BaNiO3-type BaTiS3: calculated and measured properties

### Bulk modulus
| source | value | notes |
|---|---|---|
| DFT (r2SCAN) | 49 GPa | calculated |
| lab | 55.4 GPa | powder, synchrotron XRD in a diamond anvil cell |

### Lattice constant c
| source | value | notes |
|---|---|---|
| DFT (PBE) | 5.84 Å | calculated |
| DFT (r2SCAN) | 5.843 Å | calculated |
| lab | 5.832 Å | 2H-BaNiO3 type |
| lab | 5.798 Å | diffraction |
| lab | 5.829 Å | BaNiO3 type, hexagonal axes, may be orthorhombic |